| Crystal | Space group | System | Functional | Calculated bandgap [eV] | expt. |
|---|---|---|---|---|---|
| Ga$_3$NPSb(010) slab | Cm | film thickness 3.7 Å | GGA-PBEsol | 1.67 | - |
| Ga$_3$Al$_2$AsNP$_3$ | C222$_1$ | - | HSE | 1.91 | - |
| Mg$_3$VRh$_4$ | R-3m | - | HISS | 0.00 | - |
| PtS$_2$ | Fd-3m | - | r²SCAN | 1.53 | PtS2 (P-3m1): band gap 0.95 eV (layer-type structure) |
| SrPdIn | Pnma | (001) surface, 8.5 Å film | vdW-DF3-opt2 | 0.00 | - |
| V$_2$Mo$_2$Al$_3$(0001) slab | R-3m | film thickness 18.4 Å | GGA-PBEsol | 0.00 | - |
| Ba$_3$SiO | I4/mcm | - | GGA-PBEsol | 0.00 | Ba3SiO (orthorhombic inverse perovskite, Pnma): band gap 0.62 eV (ceramic, 300 K, diffuse reflectance) |
| GaAl$_2$Sb$_3$ | Cc | - | r²SCAN+D4 | 1.25 | - |
| Zr$_3$Co | Cmcm | - | HSE12s | 0.00 | - |
| ScZrPSe | R3m | (11-20) surface, 3.7 Å film | GGA-PBEsol | 0.00 | - |
| CaCo$_2$Sb$_2$(101) slab | I4/mmm | film thickness 11.8 Å | HSE | 0.00 | - |
| Mg$_3$Pd | - | (11-20)-oriented film, approximately 12 Å thick, with Li on the outermost Mg sites | HSE | 0.00 | - |